{"compound": "monoclinic Ga6AlInAs7Sb", "space_group": "Cm, no. 8", "method": "DFT-HSE06", "calculated electronic band gap [eV]": 1.0}
{"compound": "monoclinic La2Hf2SiO9", "space_group": "C2/m, no. 12", "method": "SevenNet-l3i5+D3(BJ) (machine-learned potential)", "V/N [Å^3/atom]": 14}
{"compound": "Ga8Si3GeO4", "space_group": "C2", "system": "-3% biaxial strain in the (100) plane", "method": "DFT-r2SCAN", "lattice parameter a [angstrom]": 7.299, "lattice parameter b [angstrom]": 10.20, "c lattice constant [angstrom]": 6.915, "mass per unit volume [g/cm³]": 5.022, "average nearest-neighbor distance [angstrom]": 2.116, "smallest first-neighbour distance of gallium [angstrom]": 2.036}
{"compound": "monoclinic Mg4Se2I3Br", "space_group": "Cm, no. 8", "method": "HSE06+D3(BJ)", "remark": "doubtful", "electron band mass [mₑ]": 0.37}
{"compound": "ZrNbPt2Pd4", "space_group": "P4/mmm", "method": "TM", "remark": "doubtful: it includes the strain energy of another functional's geometry", "ΔEf [eV atom⁻¹]": -0.6}
{"compound": "hexagonal V2MoZrN4", "space_group": "P-6m2, no. 187", "method": "MACE-MPA-0 (machine-learned potential)", "modulus of rigidity (Hill average) [GPa]": 150.8, "E_VRH [GPa]": 396.0, "elastic constant C11 [GPa]": 535.9, "elastic constant C12 [GPa]": 226.2, "elastic constant C13 [GPa]": 256.9, "elastic constant C33 [GPa]": 645.7}
{"compound": "Sc2FeRu3C2P2", "space_group": "Cm", "system": "+1.6% biaxial strain in the (100) plane, other dimensions held", "method": "DFT (LDA)", "DOS near EF (about ±0.2 eV) [states/eV per atom]": 0.415}
{"compound": "orthorhombic Sr2Ba2SiGe", "space_group": "Imma, no. 74", "method": "DFT-r2SCAN", "remark": "doubtful: it includes the strain energy of another functional's geometry", "ΔEf [eV atom⁻¹]": -0.4}
{"compound": "monoclinic LaScO3", "space_group": "P2/c, no. 13", "method": "HISS", "calculated electronic band gap [eV]": 5.6, "measured": "LaScO3 (Pnma): band gap = 6.0 eV (onset of optical conductivity)"}
{"compound": "orthorhombic Cd2Mg3S3Se2", "space_group": "Imm2, no. 44", "method": "DFT-r2SCAN", "V/N [Å^3/atom]": 25}
{"compound": "tetragonal MnCoGe", "space_group": "I4mm, no. 107", "method": "DFT-PBEsol", "elastic constant C33 [GPa]": 231.2, "elastic constant C44 [GPa]": 92.92, "maximum spin magnetic moment on a single atom [μB]": 2.145, "element-resolved orbital moment for the most magnetic element [μB]": 0.013, "shear sound speed (polycrystalline) [km/s]": 2.567, "elastic Debye temperature θD [K]": 378.7, "measured": "MnCoGe (hexagonal Ni2In-type, P63/mmc): ordered moment = 2.4 μB (for Mn, NMR)"}
{"compound": "cubic Ba2AlBiO6", "space_group": "Fm-3m, no. 225", "method": "r²SCAN+rVV10", "ΔEf [eV atom⁻¹]": -2.6}
{"compound": "monoclinic SnGeSTe", "space_group": "Pm, no. 6", "system": "uniaxially strained by +3% along [010]", "method": "r²SCAN0", "calculated smallest direct gap [eV]": 1.641}
{"compound": "monoclinic CrAsS4", "space_group": "C2/m, no. 12", "system": "C2/m configuration 1 prior to optimization", "method": "rVV10", "maximum spin magnetic moment on a single atom [μB]": 2.620}
{"compound": "ZnCuAl4O8", "space_group": "F-43m", "system": "at 4 GPa", "method": "PBEsol+U", "net spin moment [Bohr magnetons per atom]": 0.1}
{"compound": "Rb3RhO4", "space_group": "I4/mmm", "system": "-3% uniaxial strain along [100], other dimensions held", "method": "DFT-PBEsol", "DOS near EF (about ±0.2 eV) [states/eV per atom]": 0.525, "spin polarisation of the electronic states near the Fermi level [%]": 98.84, "maximum spin magnetic moment on a single atom [μB]": 0.903, "elastic strain energy [meV per atom]": 5.380, "longitudinal stress in uniaxial tension (+) or compression (−) [GPa]": -2.928}